Simulation summary

crystal; symmetry; system; theory; remark; volume per atom [Å3/atom]; expt.
Ag2InGaSeTe3; P1, no. 1; at 2 GPa; HSE06; -; 29.7; -
Mg2HfO4; Fd-3m, no. 227; at 4 GPa; PET-MAD-S 1.6 (machine-learned potential); -; 11.1; -
Pd6Te3Se; R3, no. 146; -; r2SCAN; -; 20.9; -
beta-PdCu; -; biaxially strained by -0.5% in the (111) plane; SCAN; -; 13.0; unstrained PdCu (Pm-3m): volume 13.34 Å³/atom (diffraction)
monoclinic copper germanium sulfide; -; biaxially strained by +1.5% in the (001) plane; PBEsol; -; 18.3; -
TiNbMoZn; P4mm, no. 99; -; PET-OMat-S (machine-learned potential); -; 16.3; -
SrAuO2; R-3m, no. 166; -; HSE03; doubtful: the cell isn't fully relaxed; 20.1; -
Zr2TiPd3Zn6; Imm2, no. 44; -; r2SCAN; -; 15.5; -
MgCd4Se5; I-4m2, no. 119; -; LDA; -; 27.2; -
SrPdCd4; F-43m, no. 216; -; LAK; -; 24.5; -
ZnS (zinc sulfide); P63mc, no. 186; biaxially strained by +1% in the (0001) plane; SevenNet-0 (machine-learned potential); -; 20.5; unstrained ZnS (16-layer polytype, P63mc): volume 19.78 Å³/atom (diffraction)
GeSi5C5Sn; P3m1, no. 156; at 20 GPa; HSE06; -; 11.4; -
SnTe2; P63/mmc; -; r2SCAN+rVV10+SOC; -; 31.1; -
Al6As5N; P31m, no. 157; -; PBEsol; -; 20.1; -
TiMo2CN2; P3m1, no. 156; -; r2SCAN; -; 10.1; -
SiO2 (silica); C2, no. 5; -; HSE06; -; 15.5; SiO2 (P3221): volume 13.03 Å³/atom (diffraction)